| compound | symmetry | case | functional | average volume per atom [Å³ per atom] | expt. |
|---|---|---|---|---|---|
| Ba4Y2ScGaSe10 | Cm, No. 8 | - | r2SCAN | 30 | - |
| Fe6PtNi5 | P4/mmm, No. 123 | - | EAM (force field) | 12 | - |
| W2MoReSe8 | Pm, No. 6 | - | optB88-vdW | 22 | - |
| KNaPbN2 | P-4m2, No. 115 | under uniaxial strain of +1.5% in the [110] direction | PBE | 22 | - |
| tetrataenite (NiFe) | - | under uniaxial strain of -1.6% in the [001] direction | PBE | 11 | unstrained NiFe (P4/mmm): volume = 11.49 Å³/atom (diffraction) |
| In2AlSbAs2 | P3m1 | +0.8% biaxial strain in the (0001) plane | PET-OMat-S+D3(BJ) (machine-learned potential) | 29 | - |
| Sc5In2N7 | R-3m, No. 166 | - | PET-OMat-S (machine-learned potential) | 12 | - |
| Sr2ZrTiO6 | P4/mmm, No. 123 | pressure: 6 GPa | rigid-ion Morse (force field) | 13 | - |
| AgGaSSe | P-6m2 | - | PBE+D3(BJ) | 23 | - |
| Si3Ge5 | Pmm2, No. 25 | ε_biax = -1.5% in the (100) plane | PBEsol | 21 | - |
| 2H-gallium monoarsenide | - | under uniaxial strain of -1.5% in the [11-20] direction | revPBE | 25 | unstrained GaAs (F-43m): volume = 22.59 Å³/atom (diffraction) |
| Ti6SeS5 | P-6m2, No. 187 | ε_biax = +0.75% in the (0001) plane | PBEsol | 15 | - |
| RuCoNi2 | P-6m2, No. 187 | - | PET-OMat-S (machine-learned potential) | 12 | - |
| TaVN2 | P-6, No. 174 | - | SevenNet-0 (machine-learned potential) | 11 | - |
| In3Ga2N2As3 | R3m, No. 160 | - | PBE | 22 | - |
| CuAgCr2Ti2S8 | Imm2 | +2% uniaxial strain along [100] | r2SCAN | 18 | - |